Calculated properties

Within rigid-ion Morse (force field), cubic SnTiNi<sub>4</sub>O<sub>8</sub> [F-43m, no. 216] (remark: not the ground state) is found to have a cell volume per atom of 11.0 Å³ per atom.

Within PET-OMat-S (machine-learned potential), tetragonal BaNi<sub>2</sub>GeIn [I4mm, no. 107] is found to have a cell volume per atom of 22.0 Å³ per atom.

Within rev-vdW-DF2, trigonal Ge<sub>2</sub>SiC [P3m1, no. 156] (at 1 GPa) is found to have a cell volume per atom of 16.3 Å³ per atom.

Experiment gives Si3N4 (P63/m) at ambient pressure a volume of 10.39 Å³/atom (200 K, diffraction). Within GFN1-xTB (tight binding), willemite-II Si<sub>3</sub>N<sub>4</sub> (at 16 GPa) is found to have a cell volume per atom of 9.8 Å³ per atom.

Within GFN1-xTB (tight binding), GaAl2As3 [P3m1] (-0.8% uniaxial strain along [1-100]) is found to have a cell volume per atom of 22.4 Å³ per atom.

Experiment gives Y (P63/mmc) a volume of 33.18 Å³/atom (diffraction). hcp Y was studied in r2SCAN, where its cell volume per atom equals 33.5 Å³ per atom.

hexagonal Ag<sub>2</sub>Ba<sub>2</sub>CSe [P-6m2, no. 187] was studied in PBEsol, where its cell volume per atom equals 24.4 Å³ per atom.

Within PBEsol, orthorhombic ZrHf<sub>3</sub>N<sub>4</sub> [Cmmm, no. 65] is found to have a cell volume per atom of 11.5 Å³ per atom.